DFT results

HSE06+D3 gives chalcopyrite cadmium silicon arsenide [#122] (remark: of the electrons alone, at long wavelengths) a refractive index of 3.22 and an optical anisotropy Δn of 0.0298.

evGW0 predicts that KTaO3 [Pm-3m] (on the r2SCAN structure) has a computed band gap of 4.11 eV. Experiment gives it a band gap of 3.6 eV (perovskite).

HSE06 gives Th3P4-type La₃Te₄ an average volume per atom of 31.9 Å3/atom. Experiment gives it a volume of 31.88 Å³/atom (diffraction).

r2SCAN0 predicts that C14 HfMn₂ [#194] (remark: in its own antiferromagnetic order) has a total magnetic moment per atom of 0.00 μ_B/atom.

HSE06 gives Cs2SnP2Se6 [P21/c] a heat of formation of -0.69 eV atom⁻¹.

vdW-DF2 gives cubic sodium tungstate (Na₂WO₄) [#227] a computed minimum direct band gap of 4.86 eV.

r2SCANh gives rocksalt magnesium oxide a computed band gap of 6.64 eV. Measurements on it find a band gap of 7.8 eV (rock-salt, approximate).

PBE+D3 predicts that tetragonal sodium borohydride (NaBH₄) [#137] has a K_0 of 23 GPa. Measurements on it find a bulk modulus of 22.2 GPa (tetragonal).

PBE+D3 gives monoclinic LuCd₄O(BO₃)₃ [#8] a heat of formation of -2.04 eV atom⁻¹.

LDA predicts that lacunar spinel GaV4Se8 [F-43m] has a heat of formation of -0.76 eV atom⁻¹.

r2SCAN+D4 predicts that copper aluminate spinel has a computed minimum direct band gap of 0.48 eV.

BEEF-vdW gives calcite-type vanadium borate a spin moment of vanadium of 1.63 μ_B.

vdW-DF-cx gives brownmillerite dicalcium ferrite (remark: in its own antiferromagnetic order) a total magnetic moment per atom of 0.00 μ_B/atom.

r2SCAN0 gives Sc3CrO6 [R-3] a computed minimum direct band gap of 6.56 eV.

HSE06+D3 predicts that Heusler Ni₂HfAl has a total magnetic moment per atom of 0.15 μ_B/atom.

SCAN predicts that C54 titanium disilicide [#70] has a cell parameter a of 4.787 Å, a b of 8.232 Å and a cell length c of 8.498 Å. Experiment gives it a = 4.8, b = 8.268, c = 8.552 Å (diffraction, on the paper's own axes).

r2SCAN+D3 predicts that gamma-copper(I) iodide has a highest zone-center phonon frequency with LO-TO splitting of 151 cm^-1 and an ω_LO(Γ) of 151 cm^-1. When it is measured, the zone-centre LO phonon is 147 cm⁻¹ (zinc blende, 190 K, Raman).

optB86b-vdW predicts that β-gallium(II) sulfide has a K_0 of 34 GPa. Measurements on GaS (P63/mmc) find a bulk modulus of 37 GPa.

vdW-DF-cx predicts that monoclinic sodium trihydrogen selenite (NaH₃Se₂O₆) [#14] has an average volume per atom of 11.8 Å3/atom.

r2SCAN gives dolomite calcium magnesium carbonate a heat of formation of -2.33 eV atom⁻¹. In experiments on it, the formation enthalpy is -2326.3 kJ/mol (dolomite, 298 K).

r2SCAN+D3 predicts that trippkeite copper(II) metaarsenite has a spin moment of copper of 0.69 μ_B.

revPBE gives A15 trimolybdenum silicide [#223] a second-order elastic constant C33 of 454 GPa, a second-order elastic constant C44 of 109 GPa and a second-order elastic constant C66 of 109 GPa. Measurements on it find a C44 of 130 GPa (single crystal, nanoindentation).

PBEsol predicts that orthorhombic palladium iodate (Pd(IO₃)₂) [#61] has a heat of formation of -0.35 eV atom⁻¹.

PBE0 predicts that hexagonal Co₂Al₅ [#194] has a cell parameter a of 7.580 Å and a cell length c of 7.516 Å. Measurements on Co2Al5 (P63/mmc) find a = 7.656, c = 7.593 Å.